r²SCAN predicts that Ba<sub>3</sub>HfTi<sub>2</sub>O<sub>9</sub> in Pmm2 has a lattice parameter a of 4.061 angstrom, a b of 12.07 angstrom and a lattice parameter c of 4.131 angstrom.
r²SCAN gives iron substituting for cadmium in CdCr<sub>2</sub>Se<sub>4</sub> (cadmium chromium selenide) in I4<sub>1</sub>/amd (site fraction 1/4) a lattice parameter a of 7.607 angstrom, a lattice parameter c of 10.73 angstrom, an average nearest-neighbor distance at the 4-coordinate dopant site of 2.472 angstrom and a volume change per atom of -1.728 %.
PBEsol gives Cd2SeTe in R3m a lattice parameter a of 4.450 angstrom and a lattice parameter c of 21.80 angstrom.
PBE gives arsenic substituting for silicon (next to 3 Co and 6 Ti) in TiCoSi in P31m (site fraction 1/9) a lattice parameter a of 6.043 angstrom, a lattice parameter c of 3.707 angstrom, an average nearest-neighbor distance at the 9-coordinate dopant site of 2.528 angstrom and a volume change per atom of 0.444 %.
PBEsol predicts that fergusonite LaNbO4 in C2/c has a lattice parameter a of 7.246 angstrom, a b of 11.42 angstrom, a lattice parameter c of 5.156 angstrom, a mass per unit volume of 6.030 g/cm3, a mean nearest-neighbour distance of 1.973 angstrom and a β angle of the conventional unit cell of 130.2 deg. When LaNbO4 (C2/c) is measured, a = 7.358, b = 11.538, c = 5.213 Å (single crystal, single-crystal X-ray diffraction, on the paper's own axes) and the density is 5.906 g/cm³ (monoclinic, powder, X-ray density, XRD unit cell).
PBE gives Pt substituting for Ru in RuAu4 in R-3m (under +1.5% of biaxial strain in the (0001) plane ({111} on the underlying cubic axes), 25% Pt) a lattice parameter a of 2.916 angstrom, a lattice parameter c of 35.37 angstrom, an average nearest-neighbor distance at the 12-coordinate dopant site of 2.873 angstrom and a volume change per atom of 0.197 %.
PBE predicts that gallium substituting for indium in cesium silver indium chloride double perovskite (site fraction 1/4) has a lattice parameter a of 10.60 angstrom, an average nearest-neighbor distance at the 6-coordinate dopant site of 2.430 angstrom and a volume change per atom of -1.536 %.
PBE gives MgSc<sub>6</sub>HfO<sub>12</sub> in C2 a lattice parameter a of 11.71 angstrom, a b of 9.161 angstrom, a lattice parameter c of 5.802 angstrom, a mass per unit volume of 3.887 g/cm3, a mean nearest-neighbour distance of 1.995 angstrom and a β angle of the conventional unit cell of 114.2 deg.
PBE+D3(BJ) predicts that TiS<sub>2</sub> (titanium(IV) sulfide) in P-3m1 has a lattice parameter a of 3.359 angstrom and a lattice parameter c of 5.513 angstrom. Measurements on TiS2 (P-3m1) find a = 3.407, c = 5.701 Å (hexagonal).
PBE gives W3MoN4 in Cm a lattice parameter a of 7.621 angstrom, a b of 2.872 angstrom and a lattice parameter c of 7.647 angstrom.
PBE+D3(BJ) gives indium substituting for molybdenum (site 3 of 3) in WMo<sub>3</sub>S<sub>8</sub> in Pmm2 (site fraction 1/6) a lattice parameter a of 3.224 angstrom, a b of 11.94 angstrom, a lattice parameter c of 5.585 angstrom, an average nearest-neighbor distance at the 6-coordinate dopant site of 2.541 angstrom and a volume change per atom of 3.525 %.
PBE gives Ag<sub>5</sub>CuSn<sub>2</sub> in Pmm2 a lattice parameter a of 4.790 angstrom, a b of 5.925 angstrom and a lattice parameter c of 5.267 angstrom.